Calculated properties

| Compound | Space group | System | Method | Remark | top zone-centre optical mode [cm^-1] | measured |
|---|---|---|---|---|---|---|
| Mo5NbRh2 | P-4m2 | - | PET-OMAD-S (machine-learned potential) | without LO-TO splitting | 281 | - |
| RbK2ReO4 | I-4 | 10 GPa | DFT (PBEsol) | without LO-TO splitting | 895 | - |
| Ba3CoO6 | C2/m | - | SevenNet-0 (machine-learned potential) | without LO-TO splitting | 544 | - |
| TiNbF6 | Fm-3m | - | r2SCAN meta-GGA | doubtful: the run may have ended in a false, metastable or unconverged electronic or spin state; without LO-TO splitting | 516 | - |
| Sc3CoAl3Ga2 | P-62m | - | MACE-MPA-0 (machine-learned potential) | without LO-TO splitting | 323 | - |
| Ca2Ag3Au | R-3m | fixed Ca2Pd3Au cell | DFT (PBEsol) | without LO-TO splitting | 262 | - |
| KTaO3 | Pm-3m | - | DFT (PBEsol) | without LO-TO splitting | 533 | highest zone-centre phonon 543 cm⁻¹ (powder, 300 K, infrared reflectivity) |
| FeS | P4/nmm | - | HSE06+D3(BJ) | without LO-TO splitting | 461 | - |
| In4AlN5 | R3m | under uniaxial strain of -4.5% in the [1-100] direction, other dimensions fixed | PET-OMat-S (machine-learned potential) | without LO-TO splitting | 751 | - |
| Be2ZnCdS4 | Pc | fixed Be2ZnCdSe4 cell | HSE06 hybrid DFT | without LO-TO splitting | 474 | - |
| Zr2SnS5Se | P3m1 | - | PET-OMAD-S+D3(BJ) (machine-learned potential) | without LO-TO splitting | 354 | - |
| PdP2O6 | Pmna | -1.5% uniaxial strain along [100] | r2SCAN meta-GGA | without LO-TO splitting | 1207 | - |